crystal; space group; case; theory; remark; result; observed
ilmenite-type NaNbO3; R-3; -; DFT (PBEsol); -; "modulus of rigidity 40 GPa; Young's modulus E 103 GPa"; -
MoAgAsS; P3m1; -; r2SCAN+rVV10; -; "modulus of rigidity 35 GPa; Young's modulus E 93 GPa"; -
monoclinic AgGeSb2; P21/m; -; r2SCAN+rVV10; -; "density 6.79 g/cm3; ΔE vs. competing phases 73 meV per atom; cohesive energy E_c 3.13 eV per atom; density of states at the Fermi level 0.20 per eV per atom"; -
Hf2Ti2Pd; I4/mmm; compare: mixture; DFT (LDA); -; band gap calculated within the local density approximation 0.00 eV; -
cubic NiGa intermetallic; P213; -; DFT (PBEsol); -; "density 8.78 g/cm3; ΔE vs. competing phases -6 meV per atom; density of states at the Fermi level 0.35 per eV per atom"; -
rhombohedral CaIn2As2 (calcium indium arsenide); R-3m; -; r2SCAN+rVV10; -; magnetic moment 0.0 μB per atom; -
monoclinic Cu3WO5 (copper tungsten oxide); P21/m; -; r2SCAN+U; -; E_f -1.2 eV per atom; -
tetragonal FeGa2Ge (iron gallium germanide); P42/mnm; -; DFT (r2SCAN); -; "density 7.04 g/cm3; ΔE vs. competing phases 118 meV per atom; cohesive energy E_c 3.52 eV per atom; density of states at the Fermi level 0.26 per eV per atom"; -
NaRuO3; Pnma; -; DFT (r2SCAN); -; bulk modulus 160 GPa; -
monoclinic B; C2; non-spin-polarized; DFT (r2SCAN); -; atomic volume 7 A^3/atom; B (R-3m): volume 7.87 Å³/atom (diffraction)
monoclinic GeInO; C2/m; -; DFT (r2SCAN); -; "density 5.27 g/cm3; ΔE vs. competing phases 97 meV per atom; cohesive energy E_c 3.97 eV per atom"; -
tetragonal Ta2NbFe4Al intermetallic; P4/mmm; -; r2SCAN+Gutzwiller; -; "DFT+Gutzwiller mass renormalization 1.18; √⟨m_z²⟩ on the most magnetic site (DFT+Gutzwiller) 1.68 μB"; -
monoclinic Cu2TaAl intermetallic; Cm; -; DFT (r2SCAN); -; "density 10.18 g/cm3; ΔE vs. competing phases 28 meV per atom; cohesive energy E_c 5.05 eV per atom; density of states at the Fermi level 0.41 per eV per atom"; -
trigonal Pt2In2Te5 (platinum indium telluride); P3m1; -; r2SCAN+rVV10; -; magnetic moment 0.0 μB per atom; -
RuNF2; P2/m; -; r2SCAN+rVV10; the magnetic order is undecided; "maximum local moment m_max 0.14 μB; volume magnetization μ_0M 0.02 T; magnitude of the spin polarisation P at the Fermi energy 75 %"; -
Be3Zn3P4; P-43m; (321) surface; DFT (r2SCAN); -; E_surf 0.1 J m⁻²; -